DFT results

Crystal, Space group, System, Theory, Remark, Result, lab value
Rh4CuNiAl6, "C2/m, #12", -, HSE06, -, V/N 13 Å³/atom, -
Cu3CS4, "I-42m, #121", -, PBEsol, -, density of states within about 0.2 eV of the Fermi energy 0.615 states/eV per atom, -
CaIr2In2, "I4/mmm, #139", under uniaxial strain of +3% in the [001] direction, WC, -, density of states within about 0.2 eV of the Fermi energy 0.474 states/eV per atom, -
C8H22N2O20, "P-1, #2", at 1.5 gigapascals, HSE06+D3(BJ), doubtful: the cell's symmetry or starting geometry may have kept it from a lower structure, calculated smallest direct gap 4.804 eV; harmonic average of the effective mass of holes over crystal directions 2.653 m_0, C8H22N2O20 (P-1) at ambient pressure: optical gap = 4.01 eV
Pb2CuWO6, "Fm-3m, #225", -, PBEsol, -, V/N 13 Å³/atom, -
W2CrMo, "P4/mmm, #123", -, HSE06, -, calculated bandgap energy 0.0 eV, -
TaRhCoPt, "Pmmm, #47", under uniaxial strain of +0.5% in the [001] direction, PBEsol, -, density of states within about 0.2 eV of the Fermi energy 0.530 states/eV per atom; Fermi velocity averaged over the Fermi surface 3.252 10⁵ m/s; spin polarization near EF -21.24 %; maximum atom-resolved spin moment 0.678 μB; magneto-crystalline anisotropy energy per atom (positive values indicate an easy axis) -0.036 meV/atom; MAE density (easy axis if positive) -0.416 MJ/m³, -
Ag2CuS2, "P21/c, #14", at 4 gigapascals, PBEsol, -, d_max from Cu to its first coordination shell 2.315 angstrom; ΔV/V -4.905 %, -